- Ni4TiGeO8 in F-43m, +1.5% biaxial strain in the (111) plane: GGA-PBEsol lattice parameter a 8.275 angstrom, crystallographic density D$_{x}$ 5.668 g/cc, ⟨d$_{NN}$⟩ 1.884 angstrom, shortest bond length from Ge to its first coordination sphere 1.806 angstrom, distance from Ge to its farthest first-shell neighbor 1.814 angstrom, strain component in the direction normal to (111) -1.558 %
- NbTaO$_{5}$ in C2/m, at 6 GPa: r²SCAN lattice parameter a 7.611 angstrom, lattice parameter b 7.665 angstrom, c-axis lattice parameter 6.782 angstrom, crystallographic density D$_{x}$ 6.221 g/cc, ⟨d$_{NN}$⟩ 1.910 angstrom, shortest bond length from O to its first coordination sphere 1.873 angstrom
- SnZrSe$_{4}$, two-dimensional crystal: GGA-PBEsol lattice parameter a 3.711 angstrom, lattice parameter b 6.672 angstrom, ⟨d$_{NN}$⟩ 2.682 angstrom, thickness t measured between outermost atomic centres 3.196 angstrom
- InScN$_{2}$ in P4/mmm, +3.6% uniaxial deformation along [110]: GGA-PBE lattice parameter a 3.292 angstrom, c-axis lattice parameter 4.597 angstrom, crystallographic density D$_{x}$ 6.263 g/cc, ⟨d$_{NN}$⟩ 2.277 angstrom, shortest bond length from N to its first coordination sphere 2.277 angstrom, distance from N to its farthest first-shell neighbor 2.378 angstrom
- Ga$_{4}$Na in I4/mmm: GGA-PBEsol lattice parameter a 4.212 angstrom, crystallographic density D$_{x}$ 5.037 g/cc, distance from Ga to its farthest first-shell neighbor 2.623 angstrom [lab value: a = 4.23, c = 11.272 Å (diffraction)]
- AgLaOS in P3m1, -1.6% isotropic strain within the (0001) plane: GGA-PBE lattice parameter a 4.129 angstrom, c-axis lattice parameter 5.894 angstrom, crystallographic density D$_{x}$ 5.626 g/cc, ⟨d$_{NN}$⟩ 2.384 angstrom, shortest bond length from O to its first coordination sphere 2.384 angstrom, distance from O to its farthest first-shell neighbor 2.384 angstrom [lab value: unstrained AgLaOS (P4/nmm): density = 6.3 g/cm³ (directly measured, not from X-ray cell, measured density)]
- NbTa$_{2}$Ti$_{3}$C$_{6}$ in P3m1: GGA-PBEsol lattice parameter a 3.097 angstrom, c-axis lattice parameter 15.13 angstrom, crystallographic density D$_{x}$ 8.861 g/cc, ⟨d$_{NN}$⟩ 2.180 angstrom, shortest bond length from Nb to its first coordination sphere 2.203 angstrom, distance from Nb to its farthest first-shell neighbor 2.206 angstrom
- PdNi$_{3}$ in Fm-3m, at 4 GPa: GGA-PBE lattice parameter a 5.762 angstrom, crystallographic density D$_{x}$ 9.806 g/cc, ⟨d$_{NN}$⟩ 2.495 angstrom, shortest bond length from Pd to its first coordination sphere 2.495 angstrom, distance from Pd to its farthest first-shell neighbor 2.495 angstrom, volumetric strain -2.119 %
- Sn$_{2}$HfSSe$_{5}$, two-dimensional crystal, uniaxial strain of -0.5% parallel to the shortest primitive vector: GGA-PBE lattice parameter a 3.788 angstrom, lattice parameter b 19.95 angstrom, ⟨d$_{NN}$⟩ 2.674 angstrom, thickness t measured between outermost atomic centres 3.230 angstrom, shortest bond length from Sn to its first coordination sphere 2.611 angstrom, distance from Sn to its farthest first-shell neighbor 2.786 angstrom
- AlB$_{2}$N$_{3}$ in Cm, at 12 GPa: rev-vdW-DF2 lattice parameter a 4.607 angstrom, lattice parameter b 7.884 angstrom, c-axis lattice parameter 3.059 angstrom, crystallographic density D$_{x}$ 2.997 g/cc, ⟨d$_{NN}$⟩ 1.506 angstrom, shortest bond length from Al to its first coordination sphere 1.811 angstrom
- Ag$_{2}$SrSi$_{2}$ in I4/mmm, at 1 GPa: GGA-PBE lattice parameter a 4.395 angstrom, c-axis lattice parameter 10.48 angstrom, crystallographic density D$_{x}$ 5.895 g/cc, ⟨d$_{NN}$⟩ 2.651 angstrom, shortest bond length from Ag to its first coordination sphere 2.635 angstrom, distance from Ag to its farthest first-shell neighbor 2.635 angstrom [lab value: Ag2SrSi2 (I4/mmm) at ambient pressure: a = 4.38, c = 10.48 Å; Ag2SrSi2 (ThCr2Si2 type, I4/mmm) at ambient pressure: density = 5.94 g/cm³ (X-ray density, X-ray diffraction)]
- RuMnAs in P-62m: GGA-PBE lattice parameter a 6.521 angstrom, c-axis lattice parameter 3.618 angstrom, crystallographic density D$_{x}$ 8.635 g/cc, ⟨d$_{NN}$⟩ 2.519 angstrom, shortest bond length from Ru to its first coordination sphere 2.459 angstrom, distance from Ru to its farthest first-shell neighbor 2.468 angstrom [lab value: a = 6.518, c = 3.619 Å]
- V$_{2}$SrF$_{10}$ in C2: PBE+U lattice parameter a 9.439 angstrom, lattice parameter b 6.980 angstrom, c-axis lattice parameter 7.708 angstrom, ∠(a, c) of the conventional cell 115.3 deg
- SnHfO$_{4}$ in Cmmm, +3% uniaxial deformation along [100]: GGA-PBE lattice parameter a 7.052 angstrom, lattice parameter b 6.913 angstrom, c-axis lattice parameter 3.191 angstrom, crystallographic density D$_{x}$ 7.711 g/cc, ⟨d$_{NN}$⟩ 2.092 angstrom, shortest bond length from Sn to its first coordination sphere 2.088 angstrom
- TaZr$_{2}$TiSi$_{4}$ in Pmm2, +2.4% uniaxial deformation along [010]: GGA-PBE lattice parameter a 3.710 angstrom, lattice parameter b 7.785 angstrom, c-axis lattice parameter 4.635 angstrom, crystallographic density D$_{x}$ 6.495 g/cc, ⟨d$_{NN}$⟩ 2.653 angstrom, shortest bond length from Si to its first coordination sphere 2.603 angstrom
- GeSi$_{3}$O$_{8}$ in C2: GGA-PBE lattice parameter a 7.185 angstrom, lattice parameter b 7.177 angstrom, c-axis lattice parameter 7.083 angstrom, crystallographic density D$_{x}$ 2.590 g/cc, ⟨d$_{NN}$⟩ 1.650 angstrom, ∠(a, c) of the conventional cell 90.30 deg
- La2Mn2GeO9 in C2/m: PBE+U lattice parameter a 17.17 angstrom, lattice parameter b 5.853 angstrom, c-axis lattice parameter 7.548 angstrom, ∠(a, c) of the conventional cell 111.6 deg
- PdCoFe$_{2}$ in P4/mmm, -2.4% isotropic strain within the (001) plane: GGA-PBE lattice parameter a 2.677 angstrom, c-axis lattice parameter 6.959 angstrom, crystallographic density D$_{x}$ 9.227 g/cc, ⟨d$_{NN}$⟩ 2.509 angstrom, shortest bond length from Fe to its first coordination sphere 2.453 angstrom, distance from Fe to its farthest first-shell neighbor 3.122 angstrom
- alpha-Si$_{3}$N$_{4}$ in P31c, -2.25% isotropic strain within the (0001) plane: GGA-PBE lattice parameter a 7.634 angstrom, c-axis lattice parameter 5.736 angstrom, crystallographic density D$_{x}$ 3.219 g/cc, ⟨d$_{NN}$⟩ 1.722 angstrom, shortest bond length from Si to its first coordination sphere 1.714 angstrom, distance from Si to its farthest first-shell neighbor 1.750 angstrom [lab value: unstrained Si3N4 (α, P31c): a = 7.748 Å (X-ray diffraction), density = 3.2 g/cm³ (ceramic, hot pressed)]
- NbZrHf$_{2}$O$_{8}$ in P-4m2, -1% isotropic strain within the (110) plane: GGA-PBEsol lattice parameter a 3.547 angstrom, c-axis lattice parameter 10.09 angstrom, crystallographic density D$_{x}$ 8.753 g/cc, ⟨d$_{NN}$⟩ 2.058 angstrom, shortest bond length from O to its first coordination sphere 2.040 angstrom, distance from O to its farthest first-shell neighbor 2.575 angstrom
- Fe2AlB2 in Cmmm, +0.8% biaxial strain in the (001) plane: GGA-PBE lattice parameter a 2.938 angstrom, lattice parameter b 11.11 angstrom, c-axis lattice parameter 2.834 angstrom, crystallographic density D$_{x}$ 5.754 g/cc, ⟨d$_{NN}$⟩ 2.021 angstrom, shortest bond length from Al to its first coordination sphere 2.296 angstrom [lab value: Fe2AlB2 (Cmmm): a = 2.924, b = 11.033, c = 2.87 Å (polycrystal, on the paper's own axes)]
- Pb3Sn2ZnS6 in P4mm, at 0.5 GPa: r²SCAN lattice parameter a 4.125 angstrom, c-axis lattice parameter 17.41 angstrom, crystallographic density D$_{x}$ 6.261 g/cc, ⟨d$_{NN}$⟩ 2.638 angstrom
- Ge5SnSiC5 in Pm, -0.5% uniaxial strain along [010]: GGA-PBEsol lattice parameter a 6.163 angstrom, lattice parameter b 3.233 angstrom, c-axis lattice parameter 8.340 angstrom, crystallographic density D$_{x}$ 5.698 g/cc, ⟨d$_{NN}$⟩ 1.928 angstrom, shortest bond length from C to its first coordination sphere 1.563 angstrom
- In3P2As in Imm2: GGA-PBEsol lattice parameter a 4.208 angstrom, lattice parameter b 12.62 angstrom, c-axis lattice parameter 5.943 angstrom, crystallographic density D$_{x}$ 5.065 g/cc, ⟨d$_{NN}$⟩ 2.559 angstrom